Computed values

Al4Sb2SeSn (I-42m, no. 121) was studied in r2SCAN, where its density equals 4.041 g/cm³, its mean distance to the nearest neighbour equals 2.608 Å, its lattice constant a equals 6.082 Å, its lattice constant c equals 12.20 Å and its mean distance from the Al site to its 4 nearest neighbours equals 2.637 Å. Within SevenNet-0 (machine-learned potential), Co2Fe5Pd (Imm2, no. 44) is found to have a lowest optical phonon at the zone centre (negative if imaginary) of 67.62 cm⁻¹. TaNbAsP (Cm) was studied in SevenNet-0 (machine-learned potential), where its shear modulus (Hill average) equals 58.56 GPa, its Young's modulus (Hill average) equals 157.2 GPa, its Poisson's ratio (Hill average) equals 0.343, its longitudinal speed of sound in a polycrystal equals 5.129 km/s, its transverse speed of sound in a polycrystal equals 2.510 km/s and its elastic Debye temperature equals 326.7 K. AlAu2Fe4Hf4In3Rh2 (Fmm2, no. 42) was studied in HSE06, where its net magnetic moment equals 0.73 μB/atom. Within HSE06+D3, W2ZrS5Te (Cm) is found to have a calculated smallest direct gap of 0.854 eV. Experiment gives C8H4N2S2 (P21/c) at ambient pressure a volume of 11.69 Å³/atom (153 K, diffraction). Within r2SCAN+rVV10, C8H4N2S2 (P21/c, no. 14) (at 4 GPa) is found to have a volume of 9.7 Å³/atom. Within HISS+SOC, Ru3Ta8Zn (P4/mmm, no. 123) (at 8 GPa) is found to have a calculated band gap of 0.00 eV. Within r2SCAN, AlIn4P2Sb3 (C2, no. 5) is found to have a mean electron effective mass of 0.05 m_e. Within r2SCAN, As6LaY5 (C2/m, no. 12) is found to have a lattice constant a of 7.215 Å, a lattice constant b of 12.50 Å, a lattice constant c of 7.215 Å, a density of 5.595 g/cm³, a mean distance to the nearest neighbour of 2.910 Å and a β of the conventional cell of 109.5 °. Br2I2Li2Zn (P1, no. 1) (+2% uniaxial strain along [010]) was studied in MACE-MPA-0 (machine-learned potential), where its energy relative to the unstrained cell equals 0.445 meV/atom and its uniaxial stress, positive in tension equals 0.221 GPa. C6H4BrNO3 (P21/c, no. 14) (at 2 GPa) was studied in r2SCAN+D3(BJ) (remark: doubtful), where its hole mass (harmonic mean over directions) equals 1.095 m_e. Within r2SCAN, RuPtCuAl6 (P4mm) is found to have a formation energy of -0.44 eV/atom.